Simulation summary

r²SCAN gives LaIrGeN in P4/nmm an average volume per atom of 17.5 Å³/atom.

EAM (force field) predicts that Pd₃Co in Pm-3m, No. 221 has a highest Γ-point phonon frequency of the simulation cell of 244.4 cm-1.

GFN1-xTB (tight binding) gives hexagonal diamond Sn in P63/mmc (-0.5% biaxial strain in the (0001) plane) (remark: without LO-TO splitting) an ω_max(Γ) of 226 cm-1. In the lab, unstrained Sn (beta-Sn, body-centred tetragonal, I41/amd) shows a highest zone-centre phonon of 125.1 cm⁻¹ (300 K, Raman scattering).

GGA-PBEsol gives Hf₂N in Pnnm, No. 58 a lowest ω_opt(Γ) (< 0 if imaginary) of 64.30 cm-1.